First-principles data

- rhombohedral ordered In0.4Al0.6P (R3m, No. 160), -0.75% biaxial strain in the (10-10) plane: GGA-PBEsol hole mass (harmonic mean over directions) 0.311 m_e, energy relative to the unstrained cell 1.196 meV/atom, mean in-plane stress, positive in tension -1.128 GPa
- orthorhombic magnesium cadmium zinc oxide (MgCd2Zn2O5) (C222_1, No. 20): TPSS (remark: doubtful) hole mass (harmonic mean over directions) 1.664 m_e
- monoclinic yttrium gallium aluminum nitride (Y2GaAlN4) (C2/m, No. 12), -0.5% uniaxial strain along [010]: TASK hole mass (harmonic mean over directions) 0.599 m_e
- AsOF (Cc), +3% biaxial strain in the (100) plane, other dimensions held: r2SCAN meta-GGA hole mass (harmonic mean over directions) 1.713 m_e
- C22H24Te4 (P-1): TASK hole mass (harmonic mean over directions) 3.575 m_e
- tetragonal CsPbBr3 (cesium lead bromide) (P4/mbm, No. 127): r²SCAN+D3(BJ) hole mass (harmonic mean over directions) 0.240 m_e [expt.: CsPbBr3 (Pnma): hole mass = 0.24 m_e (single crystal, angle-resolved photoelectron spectroscopy)]
- SeO3 (Cmcm): rev-vdW-DF2 (remark: doubtful) hole mass (harmonic mean over directions) 3.183 m_e
- tetragonal magnesium cadmium mercury telluride (Mg2CdHgTe4) (I-4, No. 82), -3% biaxial strain in the (001) plane: r2SCAN meta-GGA hole mass (harmonic mean over directions) 0.308 m_e, energy relative to the unstrained cell 8.160 meV/atom, mean in-plane stress, positive in tension -1.275 GPa
- PF3 (Ama2): rev-vdW-DF2 (remark: doubtful) hole mass (harmonic mean over directions) 6.321 m_e
- Sc4In3N7 (I4/mmm): GGA-PBEsol hole mass (harmonic mean over directions) 0.485 m_e
- monoclinic HfCaSiO5 (C2/c, No. 15): TASK (remark: doubtful) hole mass (harmonic mean over directions) 1.243 m_e
- trigonal magnesium zinc telluride (MgZn5Te6) (P3m1, No. 156): r2SCAN meta-GGA hole mass (harmonic mean over directions) 0.306 m_e